Calculated properties

* Br6Cs2MnSr in P-3m1, trigonal: LDA net spin moment 0.50 Bohr magnetons per atom
* MoS4Se2Te2Zr3 in P1, triclinic: LDA net spin moment 0.00 Bohr magnetons per atom
* Ag2CoCuN2Sr4 in I4/mmm, tetragonal: LDA net spin moment 0.07 Bohr magnetons per atom
* AlCu2Mo in P6_3/mmc, hexagonal: r²SCAN net spin moment 0.31 Bohr magnetons per atom
* CuFePd2 in P4/mmm, tetragonal, uniaxial strain ∥ [001]: +1.5%, transverse dimensions constant: HISS (remark: doubtful: it relaxed to a cell whose proportions differ from the given one's by over 8%) net spin moment 0.95 Bohr magnetons per atom
* CuF6MgNa in P312, trigonal: r²SCAN+SOC net spin moment 0.22 Bohr magnetons per atom
* Br3ClV in Pmn2_1, orthorhombic, at a pressure of 4 GPa: r²SCAN+D3(BJ) net spin moment 0.20 Bohr magnetons per atom
* Mn2RuSc2Sn in C2/m, monoclinic: rMS-RPBEl net spin moment 1.15 Bohr magnetons per atom
* NiO6Zn5 in C2/m, monoclinic, sheared by +4.5% between the [100] and [010] axes: GGA-PBEsol net spin moment 0.17 Bohr magnetons per atom
* CoO6PbRu in P312, trigonal, at a pressure of 8 GPa: v2-sregTM net spin moment 0.31 Bohr magnetons per atom
* GeMoO4 in I4_1md, tetragonal: BLYP net spin moment 0.27 Bohr magnetons per atom
* MnPt5 in Cmmm, orthorhombic, under biaxial strain of +2% in the (010) plane, other dimensions fixed: r²SCAN net spin moment 0.88 Bohr magnetons per atom
* InNiF6 in R-3, +3% uniaxial strain along [0001]: HSE (remark: doubtful: the run may have ended in a false, metastable or unconverged electronic or spin state) net spin moment 0.12 Bohr magnetons per atom
* Heusler Co2GaMn: optB86b-vdW net spin moment 1.02 Bohr magnetons per atom; vs experiment: saturation moment per atom = 1.018 μB (single crystal, 5 K, SQUID magnetometry)
* B2Mn3Pd in Fmm2, orthorhombic: r²SCAN net spin moment 1.64 Bohr magnetons per atom
* MoS5Se3V3 in P3m1, trigonal, lattice parameters set to W3MoS5Se3 values: optB86b-vdW net spin moment 0.21 Bohr magnetons per atom
* Ti3Cu4 in I4/mmm, -1% uniaxial strain along [001]: HISS net spin moment 0.09 Bohr magnetons per atom
* Mn8SeTe7 in P3m1, trigonal, lattice parameters set to Zn8SeTe7 values: r²SCAN net spin moment 2.50 Bohr magnetons per atom
* ReAg8 in I4/mmm, on the lattice of RePt8: GGA-PBEsol net spin moment 0.14 Bohr magnetons per atom
* B2 CuTi in Pm-3m, cubic, lattice parameters set to TiRu values: AM05+SOC net spin moment 0.41 Bohr magnetons per atom
* HfS4Se2V2 in P-3m1, trigonal, lattice parameters set to TiV2S4Se2 values: r²SCAN+rVV10 net spin moment 0.23 Bohr magnetons per atom
* Br4FeLi in I-4, tetragonal, lattice parameters set to LiFeCl4 values: GGA-PBEsol net spin moment 0.83 Bohr magnetons per atom
* NiO3Si in R-3, rhombohedral, uniaxial strain ∥ [0001]: -2.25%, transverse dimensions constant: HSE net spin moment 0.40 Bohr magnetons per atom
* PdCo8 in I4/mmm, +2% biaxial strain in the (001) plane: GGA-PBEsol net spin moment 1.51 Bohr magnetons per atom